First-principles data

We ran MS0 on monoclinic Ni2Ag2Cu3Al3 (Cm) (remark: doubtful: it includes the strain energy of another functional's geometry) and found that its ΔH_f is -0.15 eV/atom.
We ran GGA-PBEsol on VGeO4 (Pmmm) and found that its N(E) within ~0.4 eV of E_F is 0.362 states/eV per atom, its spin polarisation near the Fermi level is 76.54 %, its maximum site-projected spin moment is 0.874 μB and its energy relative to the ordered I41md structure is -19.04 meV/atom.
We ran vdW-DF3-opt1 on 2H-NbSe2 (-1% [11-20] uniaxial strain) and found that its mean atomic volume is 21.6 Å^3/atom. As measured, unstrained NbSe2 (P63/mmc) has a volume of 21.44 Å³/atom (diffraction).
When monoclinic Mg6Zn3HgS2Te8 (Cm) (under biaxial strain of +1% in the (100) plane) is calculated with r²SCAN, the energy difference ΔE with respect to the unstrained lattice is 1.444 meV/atom and the average in-plane normal stress (+ tensile, − compressive) is 0.753 GPa.